First-principles data

| crystal | symmetry | case | functional | remark | result | experiment |
|---|---|---|---|---|---|---|
| scandium copper indium oxide (ScCu₃In₂O₆) | C2/m | +0.8% (001) biaxial strain | PBEsol | - | unit-cell edge length a 5.730 Å; unit-cell parameter b 9.927 Å; lattice parameter c 6.015 Å; density 5.744 g cm⁻³; average distance from each atom to its closest neighbor 1.908 Å; minimum distance from O to its nearest neighbors 1.819 Å | - |
| ordered Mg₀.₂₅Zn₀.₇₅O | P3m1 | -0.8% (0001) biaxial strain | r2SCAN | - | unit-cell edge length a 3.225 Å; lattice parameter c 10.45 Å; density 5.017 g cm⁻³; average distance from each atom to its closest neighbor 1.967 Å; minimum distance from Zn to its nearest neighbors 1.968 Å; distance from Zn to its farthest first-shell neighbor 1.982 Å | - |
| fergusonite lanthanum niobate | C2/c | +1% (010) biaxial strain | PBEsol | - | unit-cell edge length a 7.321 Å; unit-cell parameter b 11.33 Å; lattice parameter c 5.209 Å; density 5.955 g cm⁻³; average distance from each atom to its closest neighbor 1.980 Å; minimum distance from Nb to its nearest neighbors 1.856 Å | LaNbO4 (C2/c): a = 7.358, b = 11.538, c = 5.213 Å (single crystal, single-crystal X-ray diffraction, on the paper's own axes); unstrained LaNbO4 (monoclinic, C2/c): density 5.906 g/cm³ (powder, X-ray density, XRD unit cell) |
| IrAgCdSn | P21 | -1.6% biaxial strain in the (100) plane | PBE | - | unit-cell edge length a 5.275 Å; unit-cell parameter b 5.292 Å; lattice parameter c 5.454 Å; density 11.67 g cm⁻³; average distance from each atom to its closest neighbor 2.709 Å; minimum distance from Ag to its nearest neighbors 2.676 Å | - |
| Al₃In₃PAs₅ | Cm | [001] axis strained uniaxially by -1.5% | PBEsol | - | unit-cell edge length a 18.11 Å; unit-cell parameter b 4.140 Å; lattice parameter c 8.135 Å; density 4.643 g cm⁻³; average distance from each atom to its closest neighbor 2.482 Å; minimum distance from In to its nearest neighbors 2.563 Å | - |
| hafnia | Pbca | +0.8% (001) biaxial strain | PBE | - | unit-cell edge length a 5.214 Å; unit-cell parameter b 5.359 Å; lattice parameter c 10.13 Å; density 9.880 g cm⁻³; average distance from each atom to its closest neighbor 2.105 Å; minimum distance from Hf to its nearest neighbors 2.060 Å | HfO2 (Pbca): a = 5.06, b = 10.017, c = 5.228 Å (diffraction, on the paper's own axes); unstrained HfO2 (phase not stated): density 10.108 g/cm³ (X-ray diffraction) |
| hafnium aluminum carbide (Hf₃Al₃C₅) | P6₃/mmc | P = 5 GPa | PBEsol | - | unit-cell edge length a 3.284 Å; lattice parameter c 27.00 Å; density 8.909 g cm⁻³; average distance from each atom to its closest neighbor 2.105 Å; mean bond length between the Hf site and its 6 nearest neighbours 2.331 Å | - |
| Os₂B₃C | Pmn2₁ | P = 8 GPa | PBE | - | unit-cell edge length a 2.818 Å; unit-cell parameter b 8.225 Å; lattice parameter c 4.571 Å; density 13.32 g cm⁻³; average distance from each atom to its closest neighbor 1.862 Å | - |
| molysite (FeCl3) | R-3 | - | rVV10 | not the ground state | unit-cell edge length a 6.112 Å; lattice parameter c 17.21 Å; density 2.902 g cm⁻³; average distance from each atom to its closest neighbor 2.407 Å; minimum distance from Cl to its nearest neighbors 2.407 Å; distance from Cl to its farthest first-shell neighbor 2.419 Å | a = 6.05, c = 17.38 Å (α-TiCl3 type, X-ray diffraction), density 2.898 g/cm³ (298 K) |
| ordered LiTa₀.₅Nb₀.₅S₃ | R3 | +2% (0001) biaxial strain | PBE | - | unit-cell edge length a 6.445 Å; lattice parameter c 16.70 Å; density 3.981 g cm⁻³; average distance from each atom to its closest neighbor 2.385 Å; minimum distance from Nb to its nearest neighbors 2.334 Å; distance from Nb to its farthest first-shell neighbor 2.643 Å | - |
| InGaC3N6 | R3c | - | PBEsol | - | unit-cell edge length a 5.856 Å; lattice parameter c 28.30 Å; density 3.611 g cm⁻³; average distance from each atom to its closest neighbor 1.389 Å | - |
| magnesium tin arsenide (MgSnAs₂) | R3m | [0001] axis strained uniaxially by -3% | PBEsol | - | unit-cell edge length a 4.315 Å; lattice parameter c 20.14 Å; density 4.492 g cm⁻³; average distance from each atom to its closest neighbor 2.564 Å; minimum distance from Sn to its nearest neighbors 2.535 Å; distance from Sn to its farthest first-shell neighbor 2.718 Å | - |